DFT results

[v2-sregTM] In4S3Si (P2/c): calculated energy gap = 0.0 eV
[DSH] Ruddlesden-Popper O4Sr2Ti: calculated energy gap = 4.7 eV; vs observed: band gap 3.52 eV (powder, 295 K, diffuse reflectance)
[vdW-DF3-opt2] CClN (I4mm): calculated energy gap = 5.1 eV
[BEEF-vdW] C5Nb2Si2Zr (P3m1), P3m1 chemical order, 20% hetero-pairs: calculated energy gap = 0.0 eV
[MS-B86bl] AgCuPdS4 (Imma), at 6 GPa: calculated energy gap = 0.0 eV
[PBEsol] Ga2Al5Sb7 (R3m), -1% biaxial strain in the (0001) plane: calculated energy gap = 0.7 eV
[r2SCAN+D3(BJ)] kesterite Cu2ZnGeS4 (I-4): calculated energy gap = 1.1 eV; vs observed: band gap 2.07 eV (300 K, optical transmission)
[GW (G0W0 from r2SCAN)] AsGeHRb2 (P2_1/m): calculated energy gap = 1.3 eV
[HSE06] Hg2CdSeTe2 (P3m1), on the lattice of Hg2ZnSeTe2: calculated energy gap = 0.3 eV
[HLE16] BiCs2I6In (Fm-3m), (111) biaxial strain, ε = +3%: calculated energy gap = 1.4 eV
[r2SCAN] Hf3NbO8 (Cmmm), +2% [001] uniaxial strain (remark: doubtful: a missing or small moment may come from starting with too little spin, or none): calculated energy gap = 0.0 eV
[HSE06] AgRu (Pm-3m): calculated energy gap = 0.0 eV
[PBEsol+DMFT] Ca2Co3Ge2P2Pd (C2): calculated energy gap = 0.0 eV
[HSE06+D3] PtSe8Sn2Zr (P2/m), at 2 GPa: calculated energy gap = 0.7 eV
[PBEsol] CuNiPdPt (F-43m): calculated energy gap = 0.0 eV
[PBEsol] FIN2Sr4 (R-3m): calculated energy gap = 1.6 eV
[optB88-vdW] Ni2Si3W (Pmc2_1), (100) biaxial strain, ε = -0.75%: calculated energy gap = 0.0 eV
[GAM] Li3Pd2PtSi3Y3 (Imm2): calculated energy gap = 0.3 eV
[SCAN] GaMnO3 (P6_3/mmc): calculated energy gap = 0.0 eV
[HSE06+D3] Cl2CrO2 (P2_1), at 0.5 GPa: calculated energy gap = 3.6 eV
[PBEsol] Ag4C4N4STe3 (Pm), ε_biax = +4.5% in the (001) plane, all other strains zero: calculated energy gap = 1.6 eV
[mBJ] Y5Ga3N8 (C222), on the lattice of Sc5Ga3N8: calculated energy gap = 1.7 eV
[r2SCANh] C34H28N4 (C2/m): calculated energy gap = 1.6 eV
[HSE06] CaIrO6Sr2 (P2_1/c) (remark: not the ground state): calculated energy gap = 1.5 eV